| Crystal | Symmetry | experiment | Method | Remark | Highest zone-center phonon [cm-1] |
|---|---|---|---|---|---|
| NaO$_{6}$ScSi$_{2}$ pyroxene | - | - | r²SCAN | without LO-TO splitting | 1030 |
| NaCl-type IRb | - | IRb (Fm-3m): highest zone-centre phonon 76 cm⁻¹ (film, far-infrared transmission) | r2SCAN+rVV10 | without LO-TO splitting | 82 |
| Sr2MgH6 | P-3m1 | - | r²SCAN | has imaginary modes; without LO-TO splitting | 1323 |
| Ge$_{2}$Ir$_{2}$La | P4/nmm | - | r²SCAN | without LO-TO splitting | 262 |
| orthorhombic MnNiSi | - | - | r²SCAN | without LO-TO splitting | 432 |
| rutile-type CoF$_{2}$ | - | - | r2SCAN+U | without LO-TO splitting | 516 |
| Ag2ZnP2O7 | P42/mnm | - | r²SCAN | has imaginary modes; without LO-TO splitting | 1209 |
| ScNiAs | F-43m | - | r²SCAN | without LO-TO splitting | 267 |
| Br$_{6}$TeTl$_{2}$ | P4/mnc | - | r2SCAN+rVV10 | has imaginary modes; without LO-TO splitting | 189 |
| H$_{5}$K$_{3}$Pt | P4/mbm | - | r²SCAN | without LO-TO splitting | 2121 |
| O$_{5}$SiSrZr | C2/c | - | r²SCAN | without LO-TO splitting | 957 |
| Sr2MgS3 | Pnma | - | r²SCAN | without LO-TO splitting | 383 |
| GaP$_{3}$Sr$_{3}$ | Cmce | - | r2SCAN+rVV10 | without LO-TO splitting | 331 |
| MnSe$_{4}$Zr | C2/m | - | r2SCAN+rVV10 | without LO-TO splitting | 265 |
| ordered W$_{0.25}$Mo$_{0.75}$S$_{2}$ | P-6m2 | - | r2SCAN+rVV10 | without LO-TO splitting | 473 |
| CoSiZr | Pnma | - | r²SCAN | without LO-TO splitting | 411 |
| H$_{4}$LaNO$_{8}$S$_{2}$ | P2$_{1}$/m | - | r²SCAN | has imaginary modes; without LO-TO splitting | 3466 |
| CuLaSTe | R-3m | - | r2SCAN+rVV10 | has imaginary modes; without LO-TO splitting | 278 |
| HfNI | R-3m | - | r2SCAN+rVV10 | without LO-TO splitting | 616 |
| Sn2(PO4)Cl | Ama2 | - | r²SCAN | without LO-TO splitting | 1115 |
| Cu$_{2}$LaSi$_{2}$ | I4/mmm | - | r²SCAN | without LO-TO splitting | 369 |
| BrF$_{4}$K | I4/mcm | highest zone-centre phonon 530 cm⁻¹ (Raman spectroscopy) | r²SCAN | without LO-TO splitting | 514 |
| BiBr$_{3}$ | C2/m | - | r2SCAN+rVV10 | without LO-TO splitting | 168 |
| AlCrO$_{6}$Pd | P4$_{2}$nm | - | r²SCAN | without LO-TO splitting | 761 |
| Ag$_{2}$GeIn$_{2}$O$_{6}$ | C2/m | - | r²SCAN | without LO-TO splitting | 626 |
| Br$_{3}$CsHg | P3$_{1}$21 | - | r2SCAN+rVV10 | without LO-TO splitting | 214 |
| K5AuAs2 | P63/mmc | - | r2SCAN+rVV10 | has imaginary modes; without LO-TO splitting | 222 |
| FeGeMnTa | F-43m | - | r²SCAN | without LO-TO splitting | 314 |
| LaO$_{3}$Y | C2 | - | r²SCAN | without LO-TO splitting | 556 |
| I$_{6}$PtRb$_{2}$ | Fm-3m | - | r2SCAN+rVV10 | has imaginary modes; without LO-TO splitting | 182 |
| As$_{2}$SSc$_{3}$ | Immm | - | r²SCAN | without LO-TO splitting | 277 |
| LiSn(NH2)3 | P21/c | - | r2SCAN+rVV10 | without LO-TO splitting | 3559 |